Simulation summary

compound & symmetry & case & method & remark & result & experiment \\
\hline
monoclinic double perovskite Sr$_2$ScNbO$_6$ & - & Cl$_\text{O}$ defect (site 2 of 3), 1 out of 24 & r²SCAN+D3(BJ)-ATM & doubtful & net spin moment of the cell 0.000 μB; largest spin moment on one atom 0.000 μB & - \\
Fe$_4$NiGa$_2$ & R$\bar{3}$m, no. 166 & neutral V$_\text{Ga}$ defect, supercell size: 28 atoms & PBEsol+DMFT & - & largest lasting moment of a d shell in the paramagnet 2.175 μB; largest instantaneous moment of a d shell 2.570 μB & - \\
Heusler Co$_2$MnGa & Fm$\bar{3}$m, no. 225 & Hf$_\text{Mn}$ defect, 25% Hf substitution & r²SCAN-L & - & density of states within about 0.4 eV of the Fermi level 0.595 states/eV per atom; spin polarisation near the Fermi level 45.52 %; net spin moment of the cell 13.43 μB; largest spin moment on one atom 2.947 μB & - \\
WCo$_2$Ni & I$\bar{4}$m2, no. 119 & - & optPBE-vdW & - & net moment 0.3 μB per atom & - \\
FePt2Ni2 & R3m & (11-20) surface, 9.3 Å film & optB88-vdW & doubtful: it includes the strain energy of another functional's geometry & surface energy 2.4 J/m² & - \\
Cu$_2$BiO$_4$ & C2/c, no. 15 & Pb$_\text{Bi}$ defect, 1 out of 4 & r²SCAN & doubtful: two programs disagree under PBEsol & net spin moment of the cell 2.398 μB & - \\
CsRbPdSe$_2$ & Imm2, no. 44 & - & HSE06 & - & computed smallest direct gap 2.442 eV & - \\
La$_2$GeI$_2$ & R$\bar{3}$m, no. 166 & - & HISS & - & computed band gap 0.8 eV & - \\
TaSn & P213 & (001) surface, 10.8 Å film & HSE06 & doubtful: it includes the strain energy of another functional's geometry & surface energy 1.5 J/m² & - \\
(110)-oriented V$_2$CoPd surface & P4/mmm, no. 123 & 5.5 Å thick layer & HSE06 & - & computed band gap 0.0 eV & - \\
Mo3S2SeTe3 & Cm & sheet, 1 layer & r²SCAN+rVV10+SOC & doubtful: it includes the strain energy of another functional's geometry & energy of formation -0.5 eV per atom & - \\
(010)-oriented LuBiO$_4$ surface & C2/c, no. 15 & 10.9 Å thick layer & TM & doubtful: it includes the strain energy of another functional's geometry & surface energy 1.5 J/m² & - \\
SnTeS$_4$ & Pmn2$_1$, no. 31 & sheet, 3 monolayers & TASK & - & computed smallest direct gap 1.472 eV & - \\
(110)-oriented PbSnO$_3$ surface & C2/m, no. 12 & 12.7 Å thick layer & PBEsol & - & computed smallest direct gap 2.018 eV & bulk PbSnO3 (Fd-3m): band gap = 2.8 eV (powder, UV-vis diffuse reflectance) \\
RhCu$_2$In & P4/mmm, no. 123 & Ge$_\text{In}$ defect, 1 out of 8 & r²SCAN & - & substitution energy 0.0 eV & - \\
HfPd$_4$Au$_4$ & I4/mmm, no. 139 & - & PBEsol & - & volume 16 Å³ per atom & - \\